Calculated properties

r2SCAN predicts that Rh3Zn2Sb in P-3m1 (ε_[11-20] = -0.8%, uniaxial) has a mean density of states in a window of roughly ±0.2 eV centred on E_F of 0.422 states/eV per atom.

HSE06+D3(BJ) gives C12H12N2Te2 in P-1 (at 2 GPa) (remark: doubtful: the cell isn't fully relaxed) an electron effective mass of 0.85 mₑ.

Experiment gives unstrained TiO2 (anatase, I41/amd) an electron mass of 1 m_e (approximate). PBEsol gives brookite TiO2 in Pbca (-0.75% uniaxial strain along [100]) an electron effective mass of 1.53 mₑ.

MACE-MPA-0 (machine-learned potential) predicts that PbHg3Te4 in P-43m has a mean atomic volume of 40 Å^3/atom.

r2SCAN predicts that Hf8Zn in I4/mmm has a mean density of states in a window of roughly ±0.2 eV centred on E_F of 0.873 states/eV per atom.

PBEsol gives MnPd3Zn4 in P4/mmm (+2% equibiaxial strain in (001)) a mean density of states in a window of roughly ±0.2 eV centred on E_F of 0.401 states/eV per atom, a spin polarisation in the vicinity of the Fermi level of -19.30 %, a max. atomic spin moment m_s of 3.128 Bohr magnetons, a strain energy E_s of 3.403 meV atom⁻¹ and an average of the two in-plane principal stresses (tension taken as positive) of 2.211 GPa.

Experimentally, unstrained ZrO2 (Pca21) has a volume of 11.28 Å³/atom (diffraction). r2SCAN gives polar orthorhombic zirconium oxide (+1.5% equibiaxial strain in (010)) a mean atomic volume of 12 Å^3/atom.

PBEsol gives Au4In3Sb in Cmmm a mean density of states in a window of roughly ±0.2 eV centred on E_F of 0.392 states/eV per atom.

HSE06+D3 predicts that selenium(VI) oxide in Cmcm (under 2 GPa pressure) has a longest center-to-vertex distance in the Se coordination polyhedron of 1.597 Å and a volume change of -17.61 %.

r2SCAN gives Y2Zn2Co in Immm (under 15 GPa pressure) a mean density of states in a window of roughly ±0.2 eV centred on E_F of 0.545 states/eV per atom.

PET-OMat-S+D3(BJ) (machine-learned potential) gives Al5Sb3Te3 in Pmm2 (+1.5% biaxial strain in the (001) plane) a strain energy E_s of 2.743 meV atom⁻¹ and an average of the two in-plane principal stresses (tension taken as positive) of 0.943 GPa.

PBEsol predicts that double perovskite LiLa2TaO6 (under 6 GPa pressure) has an electron effective mass of 1.89 mₑ.

HSE06 gives ordered MnP0.25As0.75 in Pm (ε_[001] = +3.6%, uniaxial) a calculated band gap of 0.0 eV.

PBEsol gives SrCu2O2 in I4_1/amd (-1.5% equibiaxial strain in (100)) (remark: doubtful) an average of the two in-plane principal stresses (tension taken as positive) of -2.877 GPa.

r2SCAN predicts that Cs3NaSe4 in Immm (on the lattice of Cs3NaTe4) has a directionally averaged hole effective mass (harmonic mean) of 1.923 mₑ.

SevenNet-0 (machine-learned potential) predicts that Zn3CuSe4 in P-43m has a lowest Γ-point phonon frequency excluding acoustic modes (imaginary reported as negative) of 68.37 cm-1.

r2SCAN gives Mg6Zr3Sc5 in Amm2 (Amm2 order with 25% unlike pairs) a formation enthalpy of 0.0 eV per atom.

r2SCAN predicts that NaCl-type magnesium telluride (ε_[001] = +1%, uniaxial) has a median of the optical transition energies of 4.872 eV.

RPA@r²SCAN predicts that ZnHfO3 in R3c (remark: doubtful: it includes the strain energy of another functional's geometry) has a formation enthalpy of -2.9 eV per atom.

EAM (force field) predicts that Ti3Mo5 in P4/mmm (remark: without LO-TO splitting) has a highest phonon wavenumber at q = 0 (without LO–TO splitting) of 268 cm-1.

r2SCAN predicts that InGa6As3Sb4 in R3m has a lattice parameter along the a axis of 4.246 Å, a c of 72.98 Å, a ρ of 5.443 g cm⁻³ and a mean NN distance of 2.565 Å.

HSE12s gives MnNbZn6 in P4/mmm a magnetization M of 0.4 μB/atom.

MACE-MPA-0 (machine-learned potential) predicts that ZnPtSn in F-43m has a longitudinal acoustic velocity (polycrystalline average) of 3.216 km/s, a speed of sound (shear waves, polycrystal) of 1.263 km/s and a θ_D^el of 156.5 K.

PBEsol+DMFT predicts that NiBeZn2S4 in I-42m has a highest long-lived on-site d-electron moment in the paramagnetic (PM) phase of 1.894 Bohr magnetons and a largest instantaneous d-shell moment m_inst of 1.934 Bohr magnetons.

PBEsol gives ErZr2Ga4 in I4/mmm a ρ of 7.699 g cm⁻³, a mean NN distance of 2.749 Å, a lattice parameter along the a axis of 6.824 Å, a c of 5.823 Å and a mean distance between the zirconium site and the 10 closest atoms of 2.879 Å.

r2SCAN gives Ni7AlGe2 in I4/mmm (+1.5% equibiaxial strain in (001)) a mean density of states in a window of roughly ±0.2 eV centred on E_F of 0.401 states/eV per atom, a strain energy E_s of 2.620 meV atom⁻¹ and an average of the two in-plane principal stresses (tension taken as positive) of 2.368 GPa.

RPA@r²SCAN gives Zr3NbN in Pm-3m a formation enthalpy of -0.7 eV per atom.

r2SCAN gives YFeGa in P4/nmm (+1% equibiaxial strain in (110)) a mean atomic volume of 19 Å^3/atom.

r2SCAN gives nickel(II) orthosilicate in Fd-3m (under 5 GPa pressure) a magnetization M of 0.6 μB/atom.

r²SCAN+D3(BJ) predicts that Al6TeSe2S3 in P3m1 has a directionally averaged hole effective mass (harmonic mean) of 0.307 mₑ and a median of the optical transition energies of 5.684 eV.

HSE06 predicts that K2AuCuSe2 in C2/m (+0.75% equibiaxial strain in (010)) has a lattice parameter along the a axis of 15.13 Å, a cell length b of 4.887 Å, a c of 5.320 Å, a ρ of 4.194 g cm⁻³, a mean NN distance of 2.675 Å and a shortest center-to-vertex distance in the K coordination polyhedron of 3.360 Å.

r2SCAN gives Heusler MnCo2Sb in Fm-3m a mean density of states in a window of roughly ±0.2 eV centred on E_F of 0.195 states/eV per atom, an average band velocity magnitude at E_F of 8.193 10⁵ m/s, a spin polarisation in the vicinity of the Fermi level of 99.81 %, a max. atomic spin moment m_s of 3.667 Bohr magnetons and an orbital magnetic moment of the most magnetic element of 0.014 Bohr magnetons.